Simulation summary

When ScBiO3 (R3c) is calculated with PW91, the E_form is -2.42 eV/atom.
When PdAuCu2Sn2 (Cmcm) is calculated with PBE, the E_form is -0.18 eV/atom.
We ran SevenNet-l3i5 (machine-learned potential) on BaCaHf2O6 (P4/mmm) and found that its E_form is -3.31 eV/atom.
We ran PBE+U on GdOF (Fddd) and found that its E_form is -4.12 eV/atom. When GdOF (R-3m) is measured, the formation enthalpy is -1201 kJ/mol (powder, 298 K, oxide melt drop solution calorimetry).